Simulation summary

According to PBE, rhombohedral ordered MgGe0.5Si0.5O3 (R3, rhombohedral) has a calculated smallest direct gap of 4.555 eV.

At the PBEsol level, rhombohedral ordered HgS0.2Se0.4Te0.4 (R3m, rhombohedral) (remark: doubtful) shows an arithmetic mean of the Voigt and Reuss shear moduli of 11.52 GPa, a VRH Young's modulus of 31.97 GPa, a C11 of 65.69 GPa, a C12 of 42.70 GPa, a C13 of 33.26 GPa and a C33 of 78.16 GPa.

According to PBE, trigonal LiAgCl2 (P3m1, trigonal) (remark: without LO-TO splitting) has a highest Γ-point phonon frequency of 321 cm^-1.

At the PBE level, rhombohedral ordered LiTa0.5Nb0.5O3 (R-3, rhombohedral) shows a lattice parameter along the a axis of 5.210 Å, a unit-cell edge length c of 13.85 Å, a density ρ of 5.870 g/cm³ and a mean nearest-neighbor separation of 1.998 Å.

According to PBE+U, cubic ordered Ba0.5Sr0.5TiO3 (Fm-3m, cubic) has a calculated band gap E_g of 2.20 eV. As measured, Ba0.5Sr0.5TiO3 (alloy, Pm-3m) has an optical gap of 3.05 eV (film, spin-coated at 5500 rpm on Si(100), annealed 850 C, reflectance Tauc plot).

According to PBE+D3, monoclinic BiSb3SeTe5 (Cm, monoclinic) ((100) in-plane biaxial strain of -1.5%) (remark: doubtful: the gap is so narrow that the bands may be crossed or inverted) has a calculated smallest direct gap of 0.017 eV.

According to PBE, ZrV2N3 (I4/mmm) has a formation energy of -1.13 eV atom⁻¹.

According to PBEsol+D3, rhombohedral ordered CdSe0.5Te0.5 (R3m, rhombohedral) (remark: doubtful: it includes the strain energy of another functional's geometry) has an E − E(R-3m) of -49.48 meV per atom.

According to PBEsol, rhombohedral La2ScAlO6 (R-3, rhombohedral) (remark: doubtful) has a direction-averaged hole mass m_h (harmonic mean) of 0.989 m_0.

At the rSCAN level, rhombohedral Cu2PF (R-3m, rhombohedral) shows a density of states within about 0.2 eV of the Fermi energy of 0.299 states/eV per atom and a mean Fermi speed of 5.992 10⁵ m/s.

At the LDA level, tetragonal Cr3AgN (P-4m2, tetragonal) shows a net magnetic moment μ of 0.00 μB per atom.

According to PBE, an atomically thin sheet of ordered In0.5Ga0.5Te (remark: doubtful) has a CBM depth below vacuum of 4.22 eV.

At the HSE06 level, orthorhombic ordered Zr0.75Ti0.25O2 (C222, orthorhombic) shows a calculated band gap E_g of 4.57 eV.

At the r2SCAN level, tetragonal Hf2ZrC3 (I4/mmm, tetragonal) (remark: without LO-TO splitting) shows a highest Γ-point phonon frequency of 623 cm^-1.

According to PBEsol, cristobalite-type BAsO4 ((001) in-plane biaxial strain of +1.5%) has a volume per atom of 11.8 Å³ per atom. Experiment gives unstrained BAsO4 (I-4) a volume of 11.26 Å³/atom (diffraction).

At the MACE-MPA-0 (machine-learned potential) level, rhombohedral SrNb3O6 (R3m, rhombohedral) shows a lowest q = 0 optical phonon frequency ν_opt (minus sign if imaginary) of 41.47 cm^-1.

At the r2SCAN level, cubic LuMg3 (Pm-3m, cubic) shows a volume per atom of 24.2 Å³ per atom.

At the AM05 level, GeSi5N8 (R-3m) (at 12 GPa) shows a calculated smallest direct gap of 2.527 eV.

According to LDA, rhombohedral GeScSbTe4 (R3m, rhombohedral) ((0001) in-plane biaxial strain of +0.8%) (remark: doubtful) has a density of states within about 0.2 eV of the Fermi energy of 0.083 states/eV per atom.

At the PBE+D3(BJ) level, monoclinic MoSeS (C2/m, monoclinic) shows a minimum first-shell coordination distance d_min of Mo of 2.394 Å and a largest Mo–ligand distance in the first coordination shell of 2.532 Å.

According to LDA, KAg2PS4 (I-42m) has a calculated smallest direct gap of 1.339 eV.

According to PBEsol, ilmenite-type MgTiO3 (under 6 GPa pressure) has a ΔV/V_0 of -3.222 %.

At the RPBE level, TaNbO4 (I41md) shows a density of states within about 0.4 eV of the Fermi energy of 0.438 states/eV per atom.

At the MACE-MPA-0 (machine-learned potential) level, monoclinic ordered Sn0.25Si0.75O2 (C2/m, monoclinic) ([100]–[010] shear strain: +1.5%) shows an elastic strain energy of 1.124 meV per atom and a shearing stress of 2.638 GPa.

According to PBE, 2H-Ge (uniaxial strain ∥ [11-20]: -1.5%) has a lowest q = 0 optical phonon frequency ν_opt (minus sign if imaginary) of 51.10 cm^-1.

At the vdW-DF-cx level, rhombohedral perovskite RbGeI3 ((10-10) in-plane biaxial strain of +1.5%) (remark: doubtful: the k-mesh, or the interpolation on it, may be too coarse) shows a direction-averaged hole mass m_h (harmonic mean) of 0.086 m_0 and an elastic strain energy of 1.545 meV per atom.

According to PBE, tetragonal ordered In0.25Ga0.25Al0.5Sb (P-4m2, tetragonal) (remark: doubtful: the gap is so narrow that the bands may be inverted) has a direction-averaged hole mass m_h (harmonic mean) of 0.057 m_0.

At the PBEsol level, tetragonal Mn2FePd (P4/mmm, tetragonal) shows a density ρ of 9.031 g/cm³, a mean nearest-neighbor separation of 2.492 Å, a lattice parameter along the a axis of 2.892 Å, a unit-cell edge length c of 5.983 Å and an average of the 8 shortest interatomic distances from the Pd site of 2.626 Å.

At the HSE06@PBE level, BaAl2SnO6 (R32) shows a calculated smallest direct gap of 1.720 eV.

At the PBE level, cubic WO3 (Pm-3m, cubic) shows a B_0 of 232 GPa. Experiment gives WO3 (P21/c) a bulk modulus of 27 GPa.

At the PET-MAD-S 1.6 (machine-learned potential) level, orthorhombic Hf3MoN4 (Pmn2_1, orthorhombic) shows a volume per atom of 11.3 Å³ per atom.

According to Tersoff (force field), tetragonal ordered Ge0.25Si0.75 (P-4m2, tetragonal) ((100) in-plane biaxial strain of +1.5%) (remark: without LO-TO splitting) has a highest Γ-point phonon frequency of 509 cm^-1. When Ge0.25Si0.75 (diamond-type random alloy, Fd-3m) is measured, the highest zone-centre phonon is 502 cm⁻¹ (film, 300 K, Raman scattering).